Computed values

Formula & Symmetry & System & measured & Functional & Remark & Calculated smallest valence-to-conduction band gap at the same k-point [eV] \\
\hline
Y2Sc4InN7 & I4mm & - & - & r2SCAN & - & 0.530 \\
BiSbSeTe$_{2}$ & Cm, monoclinic & - & - & MS2 & - & 0.251 \\
ordered Hg$_{0.25}$Mg$_{0.75}$S$_{0.5}$Se$_{0.5}$ & P3m1, trigonal & - & - & PBEsol & - & 1.134 \\
BiI$_{3}$ & P$\bar{3}$, trigonal & - & BiI3 (R-3): smallest direct gap 1.96 eV (single crystal, spectroscopic ellipsometry) & HSE06@PBE & - & 3.130 \\
Ga2AsCl & Pmn21 & - & - & LDA & doubtful: the gap is so narrow that the bands may be crossed or inverted & 0.288 \\
HfSiC$_{2}$ & P3m1, trigonal & - & - & r2SCAN0 & - & 2.967 \\
ordered K$_{2}$Se$_{0.25}$S$_{0.75}$ & Pm$\bar{3}$m, cubic & - & - & HSE06@PBE & - & 3.109 \\
ordered Zr$_{0.75}$Ti$_{0.25}$Se$_{2}$ & Pmm2, orthorhombic & - & - & r2SCAN & - & 0.887 \\
A-type Sc$_{2}$O$_{3}$ & - & - & Sc2O3 (Ia-3): band gap 5.7 eV & HSE06 & - & 5.706 \\
ScLuO3 & P3m1 & - & - & HSE06 & - & 5.821 \\
YSc$_{4}$GaN$_{6}$ & P4mm, tetragonal & - & - & r2SCAN0 & - & 1.982 \\
PbZrO$_{2}$Se & P4/mmm, tetragonal & under 12 GPa pressure & - & PBE0 & - & 2.024 \\
Li1 N1 O3 & R$\bar{3}$c & +2.25% uniaxial strain along [11-20] & - & GW (G₀W₀@PBE) & - & 7.078 \\
YScIn2N4 & P4/mmm & - & - & r2SCAN & - & 0.673 \\
ordered Sc$_{0.5}$In$_{0.5}$N & P4/mmm, tetragonal & under uniaxial strain of +1.5% in the [001] direction, other dimensions fixed & - & PBE & - & 0.530 \\
wurtzite GaN & P6$_{3}$mc, hexagonal & - & band gap 3.42 eV (direct) & GW (G₀W₀@PBEsol) & - & 3.155 \\
MgHg$_{2}$STe$_{2}$ & P3m1, trigonal & - & - & r2SCANh & doubtful: the run may have ended in a false, metastable or unconverged electronic or spin state & 0.246 \\
Cs$_{2}$ScAgCl$_{6}$ & P4/mmm, tetragonal & - & - & HSEsol & - & 3.843 \\
Li$_{2}$TaSbO$_{6}$ & R3, rhombohedral & under 9 GPa pressure & - & HSE06@PBE & - & 5.353 \\
HfWO$_{5}$ & Pm, monoclinic & - & - & HSE06@PBE & doubtful: the cell's symmetry or starting geometry may have kept it from a lower structure & 3.446 \\
ordered PbHf$_{0.5}$Ti$_{0.5}$O$_{3}$ & P4/mmm, tetragonal & - & - & PBEsol & - & 1.642 \\
CuAu-I Ga$_{0.5}$Al$_{0.5}$As & - & - & - & GW (G₀W₀@PBE) & - & 1.346 \\
cubic perovskite BaTiO$_{3}$ & - & +0.8% (110) biaxial strain & unstrained BaTiO3 (Pm-3m): band gap 3.41 eV (thermal gap from high-temperature equilibrium conductivity (above 600 C), conductivity minimum vs PO2) & PBE & - & 1.865 \\
ordered Sn$_{0.5}$Ge$_{0.5}$Te & Pm, monoclinic & +2% (001) biaxial strain & - & PBE & - & 0.182 \\